Simulation summary

When CsMnBiCl₆ (11-20) in P312 (6.8-Å-thick slab) is calculated with DFT (PBEsol), the maximum local spin moment is 4.222 μB.
When SrGeV₂O₈ in C2/m is calculated with SCAN (remark: doubtful: it includes the strain energy of another functional's geometry), the formation enthalpy is -2.6 eV/atom.
We ran hybrid DFT (HSE06) on CdZn3S2Se2 in Cm and found that its lattice parameter along the a axis is 13.33 Å, its b lattice parameter is 4.007 Å, its c lattice constant is 6.948 Å, its crystal density is 4.818 g cm⁻³, its mean nearest-neighbour distance is 2.404 Å and its β angle of the conventional unit cell is 99.73 degrees.
We ran DFT (r2SCAN) on MgTa₂Se₃S in Pmn2₁ and found that its formation enthalpy is -1.1 eV/atom.
We ran AM05 on L12 PdCu₃ and found that its electronic density of states near the Fermi level (within about 0.4 eV) is 0.393 states/eV per atom.
We ran DFT (PBEsol) on a (110) thin film of TiAg₂Al (≈8 Å thick, Ti → Ta substitution at the outermost Ti sites) and found that its electronic density of states near the Fermi level (within about 0.2 eV) is 0.648 states/eV per atom.
When SrMgBiI in R-3m is calculated with rVV10, the mh* (harmonic average over directions) is 0.277 m_0, the Hill shear modulus is 12.42 GPa, the E_Hill is 31.50 GPa, the elastic stiffness coefficient c11 is 46.13 GPa and the elastic stiffness coefficient c12 is 17.12 GPa.
We ran hybrid DFT (HSE06) on Ti₃VO₈ in Immm and found that its electronic density of states near the Fermi level (within about 0.4 eV) is 0.000 states/eV per atom and its maximum local spin moment is 0.848 μB.
We ran r2SCAN+rVV10 on the (010) surface of V6Mo2Mn in C2/m (8.5 Å film) and found that its electronic density of states near the Fermi level (within about 0.2 eV) is 0.980 states/eV per atom.
We ran MACE-MPA-0 (machine-learned potential) on monoclinic KO3Cl in P21/m and found that its volume is 19 Å³ per atom. Experimentally, it has a volume of 17.05 Å³/atom (diffraction).
We ran hybrid DFT (HSE06) on Hf₄NbC₅ in R-3m and found that its electronic density of states near the Fermi level (within about 0.4 eV) is 0.161 states/eV per atom.
We ran GAM on a Co(Ru) center in RuI₃ in P6₃/mcm (site fraction 1/6) and found that its electronic density of states near the Fermi level (within about 0.4 eV) is 0.884 states/eV per atom, its cell spin magnetic moment is 0.001 μB and its maximum local spin moment is 0.000 μB.
When the (10-10) surface of Ca3NiIn3Ge2 in P-62m (12.6 Å film) is calculated with hybrid DFT (HSE06) (remark: doubtful: it includes the strain energy of another functional's geometry), the E_surf is 0.9 J/m².
When Cd₃Se₂Te (010) in Fdd2 (6.6-Å-thick slab) is calculated with mTASK, the calculated bandgap energy is 2.9 eV.
When Pd₃AgTe in P2₁/m is calculated with DFT (r2SCAN), the volume is 17 Å³ per atom.
We ran EV93 on CdAl₄SbAs₂PSe in Pm and found that its mh* (harmonic average over directions) is 0.344 m_0.